DFT results

Compound, Symmetry, Case, Method, Remark, Result, experiment
NbSi7C8, P3m1, -, GFN1-xTB (tight binding), -, DOS within ~0.4 eV of EF 0.221 states/eV per atom, -
Fe3PtPdNi, Amm2, -, PBE, -, DOS within ~0.4 eV of EF 0.784 states/eV per atom; spin polarization P close to the Fermi level -51.87 %; largest single-site spin moment (m_max) 2.916 Bohr magnetons, -
RbOs2C6, Fd-3m, on the lattice of RbOs2O6, r2SCAN+rVV10, doubtful: the cell isn't fully relaxed, DOS within ~0.4 eV of EF 0.695 states/eV per atom; largest single-site spin moment (m_max) 0.000 Bohr magnetons, -
NbW2MoO8, Cmmm, -, r2SCAN, -, DOS within ~0.4 eV of EF 0.389 states/eV per atom, -
SnSi5C4Ge2, Cm, -, PBEsol, -, DOS within ~0.4 eV of EF 0.137 states/eV per atom, -
Sn2GeSi4, R3m, -, PBE, -, DOS within ~0.4 eV of EF 0.145 states/eV per atom, -
Ru2NiAl3, Pmmm, "+2.25% uniaxial strain along [100], other dimensions held", LDA, -, DOS within ~0.4 eV of EF 0.378 states/eV per atom, -
GdErV2O8, I-4m2, -, r2SCAN, -, DOS within ~0.4 eV of EF 0.235 states/eV per atom; spin polarization P close to the Fermi level -100 %; largest single-site spin moment (m_max) 6.881 Bohr magnetons, -
TaSi5C6, R3, -, PBE, doubtful, DOS within ~0.4 eV of EF 0.221 states/eV per atom, -
iron digermanide (FeGe2), Fmmm, at 20 GPa, RPBE, -, DOS within ~0.4 eV of EF 0.431 states/eV per atom; largest single-site spin moment (m_max) 1.052 Bohr magnetons, FeGe2 (I4/mcm) at ambient pressure: ordered moment = 1.2 μB (for Fe)
Ba2YTi3O8, P4/mmm, -, RPBE, -, DOS within ~0.4 eV of EF 0.321 states/eV per atom, -
HfZrTi2W8, P3m1, +2.4% biaxial strain in the (0001) plane, PBEsol, -, DOS within ~0.4 eV of EF 0.594 states/eV per atom, -